| Compound | Space group | Functional | Bulk modulus [GPa] | observed |
|---|---|---|---|---|
| ScAlO3 perovskite | - | HSE06+D3 | 241 | bulk modulus = 218 GPa (orthorhombic perovskite, 298 K) |
| W | Im-3m | HSE06 | 336 | bulk modulus = 323.2 GPa (298 K, isothermal) |
| ThO2 | Fm-3m | vdW-DF2 | 171 | bulk modulus = 196 GPa (fluorite, 298 K) |
| BaMgF4 | Cmc21 | B3LYP | 60 | bulk modulus = 60.65 GPa (orthorhombic, 293 K, adiabatic, Hill average of single-crystal constants, ultrasonic pulse) |
| O'3-NaNiO2 | - | vdW-DF3-opt2, Reuss's bound, as under hydrostatic pressure | 116 | bulk modulus = 119.6 GPa (monoclinic Jahn-Teller distorted layered, 290 K, high-pressure neutron powder diffraction) |
| BIBO (BiB3O6) | - | PET-OMat, Reuss's bound at 300 K, on a structure that the potential relaxed and DFT didn't | 39 | bulk modulus = 38 GPa (high-pressure powder XRD) |
| H-phase Ti2AlC | - | BEEF-vdW | 140 | bulk modulus = 139.6 GPa (polycrystal, 298 K, resonant ultrasound spectroscopy) |
| Ti3GeC2 MAX phase | - | r²SCAN, Reuss's bound at 300 K | 180 | bulk modulus = 169 GPa (sound velocities) |
| skutterudite IrAs3 | - | r²SCAN | 144 | bulk modulus = 150 GPa (skutterudite) |
| MgAgAs-type HfNiSn | - | BLYP | 112 | - |
| cubic B6 Ce1 | #221 | vdW-DF3-opt2 | 176 | bulk modulus = 168 GPa (CsCl-type) |
| hexagonal Al1 C3 Ta4 | #194 | HSE06+D3 | 273 | bulk modulus = 261 GPa (powder, anvil cell compression) |
| orthorhombic CaSnO3 | - | RPBE | 131 | bulk modulus = 167.2 GPa (powder, ultrasonic interferometry) |
| orthorhombic Cl1 Cr1 O1 | #59 | r²SCAN, Reuss's bound, as under hydrostatic pressure | 15 | bulk modulus = 29 GPa (orthorhombic FeOCl-type layered ambient phase, single crystal, single-crystal x-ray diffraction in diamond anvil cell) |
| wurtzite CdS | #186 | revPBE | 48 | bulk modulus = 62 GPa (wurtzite, 298 K) |
| hcp Gd | - | optB86b-vdW | 37 | bulk modulus = 37.9 GPa (α, close-packed hexagonal, 300 K) |